First-principles data

compound	space group	case	functional	remark	cell volume per atom [Å³ per atom]	measured
YLu<sub>5</sub>WO<sub>12</sub>	P1	-	DFT (r2SCAN)	-	13	-
Nd<sub>2</sub>Ir<sub>3</sub>Pt	R-3m	-	DFT-PBEsol	doubtful	18	-
Hf<sub>2</sub>NbSe<sub>6</sub>	R-3	-	DFT (LDA)	-	22	-
CdZn<sub>4</sub>Se<sub>4</sub>Te	R3m	at 1 GPa	DFT-PBEsol	-	24	-
ordered In<sub>0.75</sub>Al<sub>0.25</sub>As	Pmm2	-	hybrid DFT (HSE06)	-	27	-
InSi<sub>2</sub>	R-3m	-	MACE-MPA-0 (machine-learned potential)	-	22	-
ZrTiZn	I4mm	-	DFT (LDA)	-	17	-
Na2ZnGeS3Te	#8	-	DFT (r2SCAN)	-	24	-
SrGaTlS<sub>4</sub>	P4/nbm	-	hybrid DFT (HSE06)	-	25	-
8H-SiC	-	uniaxial [1-100] strain of +1.5%	r2SCAN+D3(BJ)-ATM	-	10	unstrained SiC (8-layer polytype, P63mc): volume = 10.34 Å³/atom (diffraction)
PtCu<sub>3</sub>	Cmmm	-	DFT (r2SCAN)	-	13	-
ordered Cd<sub>0.2</sub>Zn<sub>0.8</sub>Te	P3m1	-	Stillinger-Weber (force field)	-	29	-
InGa<sub>3</sub>NAs<sub>3</sub>	Pm	biaxially strained by +2% in the (010) plane	hybrid DFT (HSE06)	-	21	-
B2NP	P3m1	at 4 GPa	DFT (LDA)	-	8	-
Be<sub>6</sub>S<sub>5</sub>O	P31m	-	DFT-PBEsol	-	13	-
RhSn<sub>2</sub>	Fm-3m	-	hybrid DFT (HSE06)	-	21	RhSn2 (I4/mcm): volume = 19.25 Å³/atom (diffraction)